With PBE, we obtain for lonsdaleite Si (+3% biaxial strain in the (10-10) plane, other dimensions held) a calculated band gap of 0.3 eV. As measured, unstrained Si (4-layer polytype, P63/mmc) has a band gap of 1.2 eV (optical transmission).
With PBEsol, we obtain for WC-type MoP (-0.5% uniaxial strain along [11-20]) (remark: without LO-TO splitting) a top optical phonon of 413 cm⁻¹. Experimentally, unstrained MoP (P-6m2) has a highest zone-centre phonon of 409 cm⁻¹ (single crystal, Raman at room temperature).
With LDA, we obtain for Mg3PbS4 [No. 221] a volume of 20 Å³ per atom.
Calculations on CuAu-ordered GaAlN2 [No. 115] (+2.4% biaxial strain in the (001) plane) with LAK yield a volume of 11 Å³ per atom.